DFT (LDA) gives zinc-blende CaAs an E_form of -0.22 eV per atom. r2SCANh gives orthorhombic barium platinate [Cmcm, No. 63] (on the lattice of SrPtO3) a computed smallest valence-to-conduction band gap at the same k-point of 2.069 eV. v2-sregTM predicts that orthorhombic In6NSb5 [Pmmm, No. 47] has a reflectance at 589 nm of 74.78 %, a refractive index at 589 nm of 2.397, a refractive index at 193 nm of 0.352 and an extinction coefficient k at 193 nm of 1.938. TASK predicts that NpSe [Fm-3m] has an electronic DOS in a window of about ±0.2 eV centered on the Fermi energy of 1.898 states/eV per atom, an avg. Fermi velocity vF of 1.291 10⁵ m/s, a spin polarisation of the electronic states near the Fermi level of 87.63 % and a highest spin moment of any atom of 4.321 Bohr magnetons. As measured, it has an ordered moment of 1.3 μB (for Np).